Computed values

Crystal, Space group, Theory, Cell volume per atom [Å³/atom], lab value
NiFeV4O12, "P2/m, monoclinic", r²SCAN, 11.1, -
Y2ReAl3, R-3m, r2SCAN+rVV10, 19.2, -
Er4PdTe3, Cmmm, r2SCAN+rVV10, 27.1, -
PaSnSb, "I4/mmm, tetragonal", r²SCAN, 27.1, -
Mg2VN3, "Cmc21, orthorhombic", r²SCAN, 12.0, -
NiRu3, "Fm-3m, cubic", r²SCAN, 13.3, -
Ca7PdPt24O48, "Cmmm, orthorhombic", PBEsol, 11.7, -
CuScSeS, C2/m, r2SCAN+rVV10, 19.3, -
ZrNbGa, "I4/mmm, tetragonal", r2SCAN+rVV10, 18.7, -
CaZn2In, "P63/mmc, hexagonal", r²SCAN, 21.5, -
D022 Pd3Tl, -, r²SCAN, 16.5, volume 16.11 Å³/atom (diffraction)
Ba3Sb2O8, "R-3m, rhombohedral", r²SCAN, 17.6, -
NaZr4S8, "R-3m, rhombohedral", r²SCAN, 24.4, -
Mg4Ni, "I4/m, tetragonal", revTPSS, 18.6, -
NbNiB3, Cmcm, r²SCAN, 8.8, -
Sr2Pr2NiCrO8, "Amm2, orthorhombic", r2SCAN+rVV10, 12.9, -
rock-salt CaO, Fm-3m, r²SCAN, 13.8, "volume 13.94 Å³/atom (298 K, diffraction)"
MnCo3Ge2, "P-3m1, trigonal", r²SCAN, 11.7, -
NaSmGeO4, Pnma, r²SCAN, 14.5, NaSmGeO4 (Pna21): volume 14.31 Å³/atom (diffraction)
Cu2MnSn, "Fm-3m, cubic", r²SCAN, 14.9, volume 14.72 Å³/atom (diffraction)
monoclinic GeAs, "C2/m, monoclinic", r2SCAN+rVV10, 23.6, -
CsBaI3, "Cmcm, orthorhombic", r2SCAN+rVV10, 50.6, -
Ta5Ge, Cmmm, r²SCAN, 17.5, -
Ba2InSbTe5, "Pnma, orthorhombic", r²SCAN, 37.1, "volume 35.34 Å³/atom (153 K, diffraction)"
Ta24W7Pt, "Fm-3m, cubic", r²SCAN, 17.3, -
Cu2MgO4, "I41/amd, tetragonal", r²SCAN, 11.2, -
Er2FeGa8, "P4/mmm, tetragonal", r²SCAN, 17.6, -
Ga2SnBr6, "R3, rhombohedral", HSE06+D3, 31.9, -
CdPtRh2O6, "Cmmm, orthorhombic", r²SCAN, 11.4, -
pyrochlore Nd2Ru2O7, -, r²SCAN, 12.7, -
LaIr3Ga2, P6/mmm, r²SCAN, 17.7, -
Ti20Ta4C12N, P-3m1, r²SCAN, 13.0, -